[rev-vdW-DF2] PbSnCl4 (R-3m): volume per atom = 30 A^3/atom
[PBE+U] Na3SbFe2O6 (C2/m): volume per atom = 12 A^3/atom [experimental value: volume 11.28 Å³/atom (298 K, diffraction)]
[PBEsol] tetragonal HfO7Sr3V (I4mm, no. 107): volume per atom = 13 A^3/atom
[PBE] orthorhombic BiO6ScSn2 (Imm2, no. 44), -3% biaxial strain in the (001) plane: volume per atom = 15 A^3/atom
[revPBE] K2AgVS4 (Fddd): volume per atom = 29 A^3/atom [experimental value: volume 26.18 Å³/atom (diffraction)]
[PBEsol] rhombohedral FeLaO3 (R-3c, no. 167), spins alternating (0001) planes: volume per atom = 12 A^3/atom [experimental value: FeLaO3 (Pnma): volume 12.10 Å³/atom (50 K, diffraction)]
[PBE+D3] anti-Ruddlesden-Popper OP2Sr4 (I4/mmm, no. 139): volume per atom = 26 A^3/atom
[optB88-vdW] monoclinic GeMoSi5W2 (Cm, no. 8), +3% uniaxial strain along [001]: volume per atom = 14 A^3/atom
[PBEsol] tetragonal Al2Cu (I4/mmm, no. 139), at 9 GPa: volume per atom = 13 A^3/atom [experimental value: Al2Cu (I4/mcm) at ambient pressure: volume 14.96 Å³/atom (diffraction)]
[PBEsol] 6H-CSi (P63mc, no. 186), started as P63mc: volume per atom = 10 A^3/atom [experimental value: volume 10.36 Å³/atom (6-layer polytype, diffraction)]
[revPBE] B2 CuPd, +2% biaxial strain in the (001) plane: volume per atom = 14 A^3/atom [experimental value: unstrained CuPd (Pm-3m): volume 13.34 Å³/atom (diffraction)]
[PBE] orthorhombic O4SiW (Cmmm, no. 65): volume per atom = 10 A^3/atom
[PET-OMat-S (machine-learned potential)] RuCoIrPtSi8 (Pmm2), +1.2% biaxial strain in the (001) plane: volume per atom = 15 A^3/atom
[SevenNet-0 (machine-learned potential)] rhombohedral Al2B3N5 (R3m, no. 160), +1.5% uniaxial strain along [0001]: volume per atom = 8 A^3/atom
[PET-MAD-S 1.6 (machine-learned potential)] monoclinic HfMoSi6Ti (P2, no. 3): volume per atom = 14 A^3/atom
[SevenNet-0 (machine-learned potential)] tetragonal Co2Fe2NiPt (P4mm, no. 99), +2.4% biaxial strain in the (001) plane: volume per atom = 12 A^3/atom
[CHGNet 0.3.0 (machine-learned potential)] rhombohedral GeSe2Sn (R-3m, no. 166), +1.2% biaxial strain in the (0001) plane: volume per atom = 25 A^3/atom
[Stillinger-Weber (force field)] Cd2Zn2S3Se (P3m1), -3% biaxial strain in the (0001) plane: volume per atom = 22 A^3/atom
[PW91] Cs-I: volume per atom = 115 A^3/atom [experimental value: volume 111.66 Å³/atom (78 K, diffraction)]
[GFN1-xTB (tight binding)] wurtzite AsIn: volume per atom = 28 A^3/atom [experimental value: AsIn (F-43m): volume 27.79 Å³/atom (diffraction)]
[LDA] monoclinic GeO8Si2Sn (Pm, no. 6): volume per atom = 9 A^3/atom
[PBEsol] LaYO3 (P3m1), +0.75% uniaxial strain along [0001]: volume per atom = 15 A^3/atom
[r²SCAN] Ga4NPSb2 (R3m), at 1 GPa: volume per atom = 22 A^3/atom
[PET-OMat-S (machine-learned potential)] hexagonal AlGaIn2S6 (P-6m2, no. 187), at 1 GPa: volume per atom = 21 A^3/atom
[PBE] tetragonal La2O6PbTi (I4/m, no. 87): volume per atom = 15 A^3/atom
[LDA] trigonal Ge2InS5Sb (P3m1, no. 156): volume per atom = 20 A^3/atom
[MACE-MPA-0+D3(BJ) (machine-learned potential)] monoclinic As4S3Se3 (Cm, no. 8), -2.25% biaxial strain in the (100) plane: volume per atom = 23 A^3/atom
[r²SCAN] NaLiBa2Pd2H6 (P-3m1): volume per atom = 15 A^3/atom
[r²SCAN] Ge3N4 (P31c), -1.6% biaxial strain in the (0001) plane: volume per atom = 12 A^3/atom
[PBEsol] trigonal N2TiV (P-3m1, no. 164): volume per atom = 9 A^3/atom
[PET-OMat-S+D3(BJ) (machine-learned potential)] trigonal Al4SSeTe2 (P3m1, no. 156), at 1 GPa: volume per atom = 26 A^3/atom
[PBE] α-Si3N4 (P31c), -2% biaxial strain in the (0001) plane: volume per atom = 10 A^3/atom [experimental value: unstrained Si3N4 (P31c): volume 10.49 Å³/atom (diffraction)]